| Crystal | Symmetry | Case | Method | Cell volume per atom [Å³/atom] | measured |
|---|---|---|---|---|---|
| cubic Ag2O | #224 | - | PET-MAD-S 1.6 (machine-learned potential) | 18 | volume 17.98 Å³/atom (diffraction) |
| Hg3Zn3STe5 | P3m1 | - | PET-OMat-S+D3(BJ) (machine-learned potential) | 30 | - |
| rhombohedral MgNi3O4 | #166 | P = 1.5 GPa | rigid-ion Morse (force field) | 9 | - |
| trigonal ordered Sn0.3125Ge0.6875 | #156 | P = 3 GPa | r²SCAN | 25 | - |
| ZnTe | - | - | MS2 | 28 | volume 28.08 Å³/atom (diffraction) |
| orthorhombic ordered Hf0.75Zr0.25O2 | #38 | - | PET-OMat-S (machine-learned potential) | 11 | - |
| rhombohedral ordered Hg0.8Zn0.2Se | #160 | - | PET-MAD-S 1.6 (machine-learned potential) | 28 | - |
| 2H-AgCoO2 | - | +2.25% (0001) biaxial strain | PBE+U | 12 | - |
| monoclinic MoCrB8 | #12 | P = 3 GPa | GGA-PBE | 8 | - |
| tetragonal VWGe2Si2 | #123 | +2% (001) biaxial strain | r²SCAN | 14 | - |
| trigonal Ni2CoInBi | #156 | - | GGA-PBEsol | 17 | - |
| orthorhombic PdNiGe2 | #31 | uniaxial strain ε = +2% along [001] | PET-MAD-S 1.6 (machine-learned potential) | 15 | - |